Formula  Space group  Case  experiment  Method  Remark  Result
FeTi2S4  C2/m  (001) surface, 5.0 Å film  -  DFT (LDA)  doubtful  WF 5.32 eV
CoAgCu  No. 156  (112̄0) surface, thickness t = 6.6 Å  -  EAM (force field)  not the ground state  specific surface energy 1.40 J/m^2
BeCo  Pm-3m  (110) surface, 5.5 Å film  -  DFT-PBE  -  WF 5.00 eV
TiAl  No. 187  (112̄0) surface, thickness t = 8.5 Å  -  DFT-PBE  -  mean density of states in a window of roughly ±0.2 eV centred on EF 0.901 states/eV per atom
In₃NP₂  No. 156  point defect S_N, 1 out of 4  -  WC  doubtful: it includes the strain energy of another functional's geometry  substitutional energy -2.26 eV
quaternary Heusler VFeCoSi  -  (110) surface, thickness t = 8.0 Å  -  DFT-PBE  doubtful  specific surface energy 2.16 J/m^2
GeBi₂Te₄  -  neutral point defect Bi_Te (next to 3 Ge) in a sheet, +1% in-plane biaxial strain, 28-atom supercell  -  DFT-r2SCAN  doubtful  cell spin magnetic moment 0.333 μ_B; highest spin magnetic moment among all atomic sites 0.041 μ_B
L11 PtCu  No. 166  -  -  DFT (LDA)  -  mean density of states in a window of roughly ±0.2 eV centred on EF 0.417 states/eV per atom; average Fermi velocity 7.494 10⁵ m/s
Al3Sb2P  I-4m2  -  -  DFT-HSE06  -  calculated band-gap energy 1.49 eV
zircon-type ScPO₄  No. 141  -  -  TPSS  doubtful  hole effective mass (harmonic mean over directions) 2.478 m_0
β-TaNO  -  point defect F_O, 1 out of 8  -  BLYP  doubtful: it includes the strain energy of another functional's geometry  substitutional energy 0.55 eV
Au₂CuSn₃  No. 187  -  -  DFT-r2SCAN  -  mean density of states in a window of roughly ±0.4 eV centred on EF 0.315 states/eV per atom
HfTiO4  Pc  (010) surface, 5.3 Å film  -  DFT-PBEsol  -  specific surface energy 0.68 J/m^2
cubic GaP  -  (110) surface, thickness t = 7.7 Å  ionisation energy 6.01 eV ((110) face)  DFT (LDA)  -  ionization potential (IP) 5.48 eV
Sb₂OS₂  No. 12  two-dimensional structure, 2-layer  -  r2SCAN+D3(BJ)  doubtful  hole effective mass (harmonic mean over directions) 1.240 m_0
Li2Zn2PAs  R3m  -  -  PET-OMat-S (machine-learned potential)  without LO-TO splitting  highest phonon wavenumber at q = 0 (without LO–TO splitting) 378 1/cm
ordered AlP₀.₄As₀.₆  No. 160  (112̄0) surface, thickness t = 8.0 Å  -  SevenNet-0 (machine-learned potential)  -  specific surface energy 0.66 J/m^2
TiO  No. 189  (101̄1) surface, thickness t = 9.5 Å  -  DFT (LDA)  -  mean density of states in a window of roughly ±0.2 eV centred on EF 0.472 states/eV per atom
AlBP2  C2/m  -  -  PET-MAD-S 1.6 (machine-learned potential)  -  cell volume per atom 15.6 Å³ per atom
beta-Ge₃N₄  No. 176  (0001) surface, thickness t = 6.2 Å  -  HSE06@PBE  -  ionization potential (IP) 7.01 eV
SnSSe  -  neutral point defect Vac_Sn (next to 4 S and 2 Se) in a sheet, 27 atoms/cell  -  DFT-PBEsol  doubtful  ionization potential (IP) 6.23 eV
CdCr₂Se₄  No. 141  point defect Pb_Cr, 1 out of 8  -  DFT-r2SCAN  -  cell spin magnetic moment 20 μ_B; highest spin magnetic moment among all atomic sites 3.190 μ_B
Cu  No. 225  (111) surface, thickness t = 22.6 Å  work function 4.94 eV (single crystal, (111) face, clean surface)  DFT-PBE  -  WF 4.87 eV
ordered W₀.₂₅Mo₀.₇₅Se₀.₂₅S₀.₂₅Te₁.₅  No. 6  -  -  SCAN  doubtful: it includes the strain energy of another functional's geometry  heat of formation -0.34 eV/atom